Calculated properties

Formula	Space group	System	Theory	Result	observed
face-centered cubic titanium	-	-	DFT-PBE	incompressibility 108 GPa	Ti (P63/mmc): bulk modulus 108 GPa (polycrystal, annealed, commercial purity)
CuIr	P4/mmm	-	DFT (LDA)	incompressibility 279 GPa	-
NaLiO	F-43m	-	DFT-PBEsol	max. Γ phonon freq. (computed cell) 471.3 cm^-1	-
TiWN	P3m1	-	RPBE	DOS within ~0.2 eV of E_F 0.437 states/eV per atom; Fermi velocity averaged over the Fermi surface 5.141 10⁵ m/s	-
rock-salt PbSe	Fm-3m	-	GFN1-xTB (tight binding)	V/N 26.0 Å³/atom	volume 28.45 Å³/atom (120 K, diffraction)
Cu3TaS4	I-42m	-	DFT-PBEsol	V/N 18.2 Å³/atom	-
zinc-blende AlAs	F-43m	+1.6% biaxial strain in the (111) plane	DFT-PBEsol	direction-averaged hole mass m_h (harmonic mean) 0.220 mₑ; strain energy E_s 5.540 meV/atom; ⟨σ_∥⟩ (tension positive) 2.401 GPa	-
CuInSe2	R-3m	-	DFT-PBE	V/N 27.9 Å³/atom	CuInSe2 (I-42d): volume 24.24 Å³/atom (diffraction)
B2 CuPd	-	-	DFT-PBEsol	mass per unit volume 10.87 g/cc; mean nearest-neighbour distance 2.565 Å; lattice parameter along the a axis 2.961 Å; average distance from the Cu site to its 8 nearest neighbors 2.565 Å	a = 2.96 Å (β, cP2)
NaCl-type magnesium selenide	-	uniaxial [110] strain of +3%, laterally clamped	DFT-PBEsol	mean nearest-neighbour distance 2.725 Å; min. Se–1NN distance 2.725 Å; distance from Se to its farthest first-shell neighbor 2.766 Å	-
tetragonal titanium(II) hydride	-	-	DFT-PBEsol	V/N 7.0 Å³/atom	volume 7.25 Å³/atom (diffraction)
antimony thiophosphate	I-4	-	DFT-PBEsol	enthalpy of formation -0.15 eV atom⁻¹	-
RuIr	P-6m2	-	PET-OMAD-S (machine-learned potential)	incompressibility 353 GPa	-
zinc-blende BP	F-43m	+3.38% shear strain between [110] and [001]	SevenNet-l3i5 (machine-learned potential)	strain energy E_s 2.910 meV/atom; σ_shear 2.387 GPa	-
LaB6	Pm-3m	-2.4% biaxial strain in the (001) plane, other dimensions held	WC	computed energy gap 0.00 eV	-
Li8S3O	Pm-3m	-	HSE06@PBE	computed energy gap 4.08 eV	-